According to r²SCAN, Mn₃Ni₂RhP₃ [Amm2] has a V/N of 12.4 A^3/atom. According to r²SCAN+rVV10, LiPb₂NpTe₄ [P2/m] has a V/N of 32.3 A^3/atom. According to r²SCAN, borohydride sodalite (Na₄Al₃Si₃O₁₂(BH₄)) has a V/N of 12.8 A^3/atom. According to r²SCAN, KCu₂H₃P₂O₈F₂ [C2/m] has a V/N of 11.0 A^3/atom. At the r²SCAN level, Ni5ZnAl2 [I4/mmm] shows a V/N of 11.3 A^3/atom. At the r²SCAN level, Sr2Mg3Ga2 [C2/m] shows a V/N of 27.4 A^3/atom. According to r²SCAN, LiLa₂Rh₄P₃ [P-4m2] has a V/N of 16.7 A^3/atom. According to r²SCAN+rVV10, NaLi2ScBr6 [C2] has a V/N of 26.1 A^3/atom. Measurements on CeVO4 (I41/amd) find a volume of 14.73 Å³/atom (diffraction). According to r²SCAN+U, CeVO4 [I41/amd] has a V/N of 14.8 A^3/atom. At the r²SCAN level, Y₆Ir₅Al₇ [P6₃/mcm] shows a V/N of 18.4 A^3/atom. According to r²SCAN, Mg₃Cu₂Zn₂P₄ [P-3m1] has a V/N of 16.3 A^3/atom. According to r²SCAN, CuZnPdF₆ [P-31c] has a V/N of 12.2 A^3/atom. According to r²SCAN, Mn₂Ni₃Al [P-3m1] has a V/N of 12.1 A^3/atom. According to r²SCAN, NaBiWMoO₈ [I-4] has a V/N of 13.2 A^3/atom. At the r²SCAN level, Y₂MgIr₂ [Immm] shows a V/N of 20.9 A^3/atom. At the r²SCAN level, Sc₅Al₃C₄ [P4/mbm] shows a V/N of 14.6 A^3/atom. At the r²SCAN level, MgZrIr₂ [P4/mmm] shows a V/N of 16.4 A^3/atom. According to r²SCAN, Li₅AmO₅ [C2/m] has a V/N of 10.8 A^3/atom. According to r²SCAN+rVV10, ordered Mg₀.₇₅Cd₀.₂₅I₂ [R-3m] has a V/N of 34.9 A^3/atom. At the r²SCAN level, Sb₂P₅O₁₆ [Pc] shows a V/N of 16.5 A^3/atom. At the r²SCAN level, SrMn2Pt3 [P6/mmm] shows a V/N of 18.8 A^3/atom. According to r²SCAN+rVV10, CdH₄ [P1] has a V/N of 13.0 A^3/atom. At the r²SCAN+rVV10 level, HgIn₂PaBr₆ [C2] shows a V/N of 32.4 A^3/atom. According to r²SCAN, La₃Ir₂In₃ [C2/m] has a V/N of 26.4 A^3/atom. According to r²SCAN, Sc6CoTe2 [P-62m] has a V/N of 21.7 A^3/atom. Experimentally, C5H12BrNO (P21/m) has a volume of 10.03 Å³/atom (293 K, diffraction). According to r²SCAN+rVV10, C5H12BrNO [P21/m] has a V/N of 9.5 A^3/atom. At the r²SCAN level, KMnRuO6 [P312] shows a V/N of 14.4 A^3/atom. According to r²SCAN+U, ZnMnF₄ [Pnc2] has a V/N of 12.1 A^3/atom. According to r²SCAN+U, BaFePoO₆ [C2] has a V/N of 15.8 A^3/atom. At the r²SCAN level, PdInIrO₆ [P-31c] shows a V/N of 11.6 A^3/atom. According to r²SCAN+rVV10, C13H5F5O2 [P21] has a V/N of 10.4 A^3/atom. According to r²SCAN, LiPaCS [R-3m] has a V/N of 16.8 A^3/atom.